Computed values

Task: estimate the PET-MAD-S 1.6 (machine-learned potential) result for Cd2SSe [P3m1] (+1% uniaxial strain along [0001]).
Answer: volume per atom 27.1 Å³/atom

Task: estimate the DFT (PBEsol) result for a nanosheet of VS2 (on the lattice of NbS2).
Answer: work function φ 6.04 eV

In experiments on Bi2Te3 (R-3m), the volume is 33.95 Å³/atom (diffraction).
Q: What does r2SCAN+rVV10 give for Bi2Te3 [R-3m]?
A: The volume per atom is 35.1 Å³/atom.

Q: What does DFT (r2SCAN) give for Mg2CdZnO4 [Pm] (+1.12% shear strain between [001] and [010])?
A: The average nearest-neighbor distance is 1.993 angstrom, the shortest bond length from Zn to its first coordination sphere is 1.941 angstrom and the maximum distance from Zn to its first-shell neighbors is 1.993 angstrom.

Q: What does HSEsol give for HfTiSi2O8 [I-4m2]?
A: The calculated bandgap is 4.05 eV.

Task: estimate the DFT (PBEsol) result for TiWSi4 [Amm2] (+1% uniaxial strain along [100]).
Answer: maximum distance from Ti to its first-shell neighbors 2.676 angstrom and average lateral strain -0.346 %

Q: What does WC give for PbCdSeTe [R3m] (at 1.5 GPa)?
A: The calculated bandgap is 0.00 eV.

Q: What does DFT (PBEsol) give for ZrWC2 [P-6m2] (+2.4% biaxial strain in the (0001) plane)?
A: The D(E) averaged from about 0.2 eV below to about 0.2 eV above EF is 0.645 states/eV per atom, the ⟨vF⟩ is 2.947 10⁵ m/s, the strain energy per atom is 23.22 meV per atom and the average in-plane normal stress (+ tensile, − compressive) is 13.27 GPa.